Computed values

## Nb3O10Pb2Rb [Pc, monoclinic]
DFT-r2SCAN results
cell volume per atom: 15 Å3/atom

## SiSrZn [P63/mmc, hexagonal]
DFT-PBEsol results
cell volume per atom: 23 Å3/atom

## CuSiY [P63/mmc, hexagonal]
DFT-r2SCAN results
cell volume per atom: 19 Å3/atom
lab value: volume = 18.49 Å³/atom (diffraction)

## NaO6ScTi2 [Pc, monoclinic]
DFT-r2SCAN results
cell volume per atom: 10 Å3/atom

## Be2CoLa [R-3m, rhombohedral]
r2SCAN+rVV10 results
cell volume per atom: 16 Å3/atom

## BaTl3 [P63/mmc, hexagonal]
DFT-r2SCAN results
cell volume per atom: 33 Å3/atom

## BiF6Ta [C2/m, monoclinic]
r2SCAN+rVV10 results
cell volume per atom: 16 Å3/atom

## S3SrTl4 [I4/mcm, tetragonal]
DFT-r2SCAN results
cell volume per atom: 27 Å3/atom

## SrNi2Si [Pmmn]
DFT-r2SCAN results
cell volume per atom: 18 Å3/atom

## H3LiNi [Cmmm, orthorhombic]
DFT-r2SCAN results
cell volume per atom: 7 Å3/atom

## K2NiP [P-6m2, hexagonal]
DFT-r2SCAN results
cell volume per atom: 28 Å3/atom

## BH4IO4 [P21, monoclinic]
r2SCAN+D4 results
cell volume per atom: 13 Å3/atom